Calculated properties

At the AK13 level, ScInGaCrO6 (R3) shows a magnetization M of 0.30 μ_B/atom. At the LDA+SOC level, the TiRuFeAl(110) surface (F4̄3m) (thickness t = 4.2 Å) shows a magnetization M of 0.32 μ_B/atom. According to PBEsol, the (10-10) surface of Sr2Ni3 (P-3m1) (7.0 Å film) has a magnetization M of 0.22 μ_B/atom. According to LDA, RuNi₅Cu₂ (Immm) has a magnetization M of 0.03 μ_B/atom. According to LDA, Fe4Ir4Mn4AlGa3 (P-43m) has a magnetization M of 0.69 μ_B/atom. According to r²SCAN, the BaCrS₃(101̄0) surface (P6₃/mmc) (thickness t = 11.4 Å) has a magnetization M of 0.40 μ_B/atom. At the PBEsol level, a film, in (101̄0) orientation, of TiNbNi₂Zn₂ (≈15 Å thick, Ni → Co substitution at the outermost Ni sites) shows a magnetization M of 0.02 μ_B/atom. According to PBEsol+SOC, a film, in (0001) orientation, of TiCo₃ (≈8 Å thick, Ti → Pt substitution at the outermost Ti sites) (remark: doubtful) has a magnetization M of 0.93 μ_B/atom. At the PBEsol+SOC level, Co2FeSi (Pm-3m) shows a magnetization M of 1.24 μ_B/atom. Measurements on Co2FeSi (Fm-3m) find a saturation moment per atom of 1.45 μB (polycrystal, 4.2 K, SQUID magnetometry). According to LDA, FeCoPt (I4mm) has a magnetization M of 1.48 μ_B/atom. According to PBEsol, the ScNbCo₂(110) surface (P4/mmm) (thickness t = 6.4 Å) has a magnetization M of 0.08 μ_B/atom. According to r²SCAN, the Sc₆IrCo₅(010) surface (Cmmm) (thickness t = 19.7 Å) has a magnetization M of 0.16 μ_B/atom. At the PBEsol+SOC level, an ultrathin sheet of OsO₂Cl₂ (I4/mmm) (3 ML) (remark: doubtful) shows a magnetization M of 0.02 μ_B/atom. At the PBEsol level, the Co₂PdNi₃(100) surface (C2/m) (thickness t = 8.2 Å) shows a magnetization M of 1.01 μ_B/atom. At the r²SCAN level, a (100) film of BaYb2NiO5 (about 7 Å thick) (remark: 4f moments left out) shows a magnetization M of 0.22 μ_B/atom. At the PBEsol level, CsRb₃Ir₂Cl₂Br₁₀ (Pmm2) shows a magnetization M of 0.11 μ_B/atom. At the r2SCAN+rVV10 level, the PdNi₂(0001) surface (P3̄m1) (thickness t = 12.4 Å) shows a magnetization M of 0.63 μ_B/atom. At the r2SCAN+rVV10 level, the VCo₄Al₅(110) surface (P4/mmm) (thickness t = 5.9 Å) (remark: doubtful) shows a magnetization M of 0.32 μ_B/atom. According to PBEsol, the (110) surface of PaCl4 (I41/amd) (8.8 Å film) (remark: doubtful) has a magnetization M of 0.20 μ_B/atom. At the HSE06 level, a film, in (001) orientation, of MoCo₂ (~8 Å thick ({0001} of the parent hexagonal lattice), outermost Co replaced by Al) shows a magnetization M of 0.56 μ_B/atom. At the TASK level, the CsMoO₃(110) surface (P2₁/m) (thickness t = 8.0 Å) shows a magnetization M of 0.20 μ_B/atom. According to HSE06, the Ruddlesden–Popper potassium tetrafluoronickelate(001) surface (thickness t = 19.4 Å) (remark: not the ground state) has a magnetization M of 0.29 μ_B/atom. According to LDA, hcp Co (P63/mmc) has a magnetization M of 1.52 μ_B/atom. Experiment gives Co (P63/mmc) a saturation moment per atom of 1.716 μB. According to HSE06, the Ni₃Fe(100) surface (P4/nmm) (thickness t = 7.3 Å) has a magnetization M of 1.41 μ_B/atom. At the r²SCAN level, a (100) slab of neptunium diarsenide (NpAs₂) (P4/nmm) (thickness t = 5.9 Å) shows a magnetization M of 1.00 μ_B/atom. At the HSE06+D3(BJ) level, an ultrathin sheet of Nb₃ReSe₈ (Cm) (1-layer) shows a magnetization M of 0.17 μ_B/atom. At the HSE06 level, the Ra₂LaOsO₆(110) surface (Fm3̄m) (thickness t = 6.1 Å) (remark: not the ground state) shows a magnetization M of 0.30 μ_B/atom. According to N12, Ca₂Mn₃NiAs₄ (P4̄m2) has a magnetization M of 0.99 μ_B/atom. At the WC level, Cs₄IrS₂O₂ (P1̄) shows a magnetization M of 0.11 μ_B/atom. According to SOGGA, a (110) film of Rb2MnCu2Te4 (about 8 Å thick (on the ordered crystal's own axes)) has a magnetization M of 0.33 μ_B/atom. According to HSE06, the (100) surface of FeRh2Ge (I4/mmm) (7.9 Å film) has a magnetization M of 1.10 μ_B/atom. According to PBEsol+D3(BJ), the LiUN₂(001) surface (I4₁/amd) (thickness t = 11.0 Å) has a magnetization M of 0.25 μ_B/atom.